First-principles data

Q: What does r²SCAN give for Cu2NiMo (P4mm) (remark: without LO-TO splitting)?
A: The top zone-centre optical mode is 273 cm-1.

Task: estimate the r²SCAN result for MoVTi2C4 (P2/m).
Answer: ρ 6.134 g cm⁻³, mean distance to the closest neighbouring atom 2.129 Å, unit-cell parameter a 5.232 Å, b 3.022 Å, unit-cell edge length c 5.271 Å and interaxial angle β in the conventional cell 109.3 degrees

Q: What does GAM give for In4AlAs5 (I-4m2)?
A: The formation energy is -0.05 eV/atom.

Task: estimate the DFT-LDA result for InGa2PSb2 (Cm).
Answer: volume per atom 26.6 Å³/atom

Q: What does GGA-PBEsol give for Sr6AsN (C2/m) (ε_[100] = -2%, uniaxial)?
A: The volume per atom is 37.9 Å³/atom.

Q: What does r²SCAN+D3(BJ) give for HgSbP (Cm)?
A: The volume per atom is 28.0 Å³/atom.

As measured, BeO (P63mc) at ambient pressure has a band gap of 10.5 eV (300 K, average over anisotropy).
Q: What does mBJ give for bromellite (beryllia) (under 6 GPa)?
A: The theoretical E_g is 9.90 eV.

Q: What does GGA-PBEsol give for AlGaPSb (P-4m2)?
A: The elastic tensor component C13 is 48.58 GPa, the elastic tensor component C33 is 101.9 GPa, the elastic tensor component C44 is 45.91 GPa, the ν (Hill average) is 0.263, the empirically estimated Vickers hardness is 5.643 GPa and the v_L (polycrystal) is 5.222 km/s.

Task: estimate the rMS-RPBEl result for HfTiGe2Te2 (P4mm).
Answer: formation energy -0.66 eV/atom

Q: What does GGA-PBEsol give for ordered Ga0.5Al0.5P (P-4m2) (ε_[100] = +3%, uniaxial) (remark: without LO-TO splitting)?
A: The top zone-centre optical mode is 433 cm-1.

Task: estimate the WC result for Ru3Zr5 (P4/mmm) (ε_[110] = -1.5%, uniaxial).
Answer: density of electronic states g(E) within roughly 0.2 eV on either side of the Fermi level 0.720 states/eV per atom

Q: What does GGA-PBEsol give for ZnV4GeC2 (P-6m2) (remark: without LO-TO splitting)?
A: The top zone-centre optical mode is 726 cm-1.

Q: What does HSE give for Zn2AlV2 (P1)?
A: The volume per atom is 14.2 Å³/atom.

Q: What does r²SCAN give for CoPtO2 delafossite (under 10 GPa)?
A: The volume per atom is 9.9 Å³/atom.

Task: estimate the r²SCAN result for NaCaCdInBr6 (R3).
Answer: formation energy -1.59 eV/atom

Task: estimate the DFT-LDA result for Nb3AsN (Pm-3m).
Answer: formation energy -0.69 eV/atom

Task: estimate the r²SCAN result for Cd4HgSe2Te3 (R3m) (lattice parameters set to HgZn4Se2Te3 values).
Answer: mean distance to the closest neighbouring atom 2.602 Å and mean bond length between the Cd site and its 4 nearest neighbours 2.613 Å

Task: estimate the HSE06+BSE result for NaGaO2 (I-42d).
Answer: refractive index n at 589 nm with electron-hole interaction 1.870

Q: What does GGA-PBEsol give for CdBr3 (C2)?
A: The lowest zone-center optical phonon frequency (negative if imaginary) is 22.91 cm-1.

Task: estimate the HSE result for KLiZnO2 (P3m1).
Answer: theoretical smallest valence-to-conduction band gap at the same k-point 3.483 eV

Experimentally, CaCl2 (Pbcn) has a = 6.268, b = 7.619, c = 6.923 Å (cell quoted from ICSD 56769, on the paper's own axes). Experimentally, CaCl2 (Pnnm) has a density of 2.2 g/cm³ (given as relative density).
Q: What does r²SCAN give for alpha-PbO2-type calcium chloride?
A: The ρ is 2.210 g cm⁻³, the mean distance to the closest neighbouring atom is 2.735 Å, the unit-cell parameter a is 6.285 Å, the b is 7.658 Å, the unit-cell edge length c is 6.929 Å and the min. NN distance for Ca is 2.735 Å.

Q: What does GGA-PBEsol give for ZnAgLi2Ba (I4mm)?
A: The volume per atom is 23.9 Å³/atom.

Q: What does r²SCAN give for RhIrMoV (Pmmm)?
A: The volume per atom is 14.1 Å³/atom.

Q: What does GAM give for Ni2AuAg (Fm-3m)?
A: The volume per atom is 14.9 Å³/atom.